DFT results

The (010) surface plane of SnPb₂Mg₃Se₆ (space group C2/m) (12.4 Å film) was studied in r2SCAN meta-GGA, where its VBM depth below vacuum equals 4.42 eV. Within r2SCAN meta-GGA, a two-dimensional crystal of SnGeSeTe (space group Pmc2₁) (3 layers) (remark: doubtful) is found to have a VBM depth below vacuum of 4.29 eV. The (100) surface of BaSrTiO4 (space group I4mm) (9.8 Å film) was studied in GGA-PBE, where its VBM depth below vacuum equals 3.70 eV. Within DFT-LDA, the (112̄0) surface plane of CdHgZnS₃ (space group P3m1) (8.2 Å film) is found to have a VBM depth below vacuum of 6.01 eV. The (112̄0) surface plane of yttrium cobaltite (YCoO₃) (space group R3̄c) (7.9 Å film) was studied in GGA-PBE, where its VBM depth below vacuum equals 4.90 eV. The (112̄0) surface plane of CdHgTe₂ (space group R3m) (7.1 Å film) was studied in DFT-LDA, where its VBM depth below vacuum equals 5.13 eV. Within r2SCAN meta-GGA, the (010) surface plane of Ag₄SeTe (space group Pc) (4.3 Å film) is found to have a VBM depth below vacuum of 5.24 eV. Within GGA-PBEsol, the (010) surface plane of CdZn₃O₄ (space group Cm) (8.3 Å film) is found to have a VBM depth below vacuum of 5.93 eV. Experiment gives the (10-10) surface of ZnO (P63mc) an ionisation energy of 7.82 eV ((10-10) face). The (10-10) surface of wurtzite ZnO (space group P63mc) (11.4 Å film) was studied in vdW-DF-cx, where its VBM depth below vacuum equals 5.96 eV. Experimentally, Sb2Se3 (orthorhombic, Pbnm setting, Pnma) has an ionisation energy of 5.13 eV ((100) face, XPS valence band edge and secondary electron cut-off). Within r²SCAN+D3(BJ), a two-dimensional crystal of orthorhombic antimony selenide (space group Pnma) (1 layer) is found to have a VBM depth below vacuum of 5.36 eV. Experimentally, SiO2 (amorphous) has an ionisation energy of 9.4 eV. Within SCAN, the (110) surface plane of orthorhombic tridymite (silica) (space group C222₁) (13.2 Å film) is found to have a VBM depth below vacuum of 6.82 eV. A (11-20) film of Ga3Al2Sb5 (about 9 Å thick ({110} on the underlying cubic axes), with Bi for the outermost Sb) was studied in HSE06@PBE, where its VBM depth below vacuum equals 4.48 eV.